formula & symmetry & experiment & theory & cell volume per atom [Å³ per atom] \\
\hline
rhombohedral N2 Na1 O2 Zr3 & R-3m, no. 166 & - & GGA-PBEsol & 12.0 \\
monoclinic Al1 Ga1 O3 & P2/c, no. 13 & - & HSE & 9.1 \\
Ba3HfTi2O9 & P-3m1 & - & r²SCAN & 13.3 \\
tetragonal Br1 P1 S1 Se1 Zn4 & I-4, no. 82 & - & r²SCAN & 22.1 \\
tetragonal Ag2 Hf1 Pt3 & P4mm, no. 99 & - & r²SCAN & 16.5 \\
monoclinic Ca1 Mn1 O8 P2 & C2/m, no. 12 & - & r²SCAN+U & 11.6 \\
cubic yttrium disilicate & Fd-3m, no. 227 & Y2Si2O7 (C2/m): volume 12.92 Å³/atom (280 K, diffraction) & r²SCAN & 10.1 \\
EuCu11SiO4(PO4)3 & Cm & - & r²SCANh & 12.4 \\
Zr6Pd16Ga7 & Fm-3m & - & r²SCAN & 16.2 \\
tetragonal Co1 Fe3 & P4/mmm, no. 123 & - & r²SCAN & 11.5 \\
CuNbF8 & P-1 & - & r²SCAN+rVV10 & 12.8 \\
cubic Ge1 Os1 & P213, no. 198 & - & r²SCAN & 14.8 \\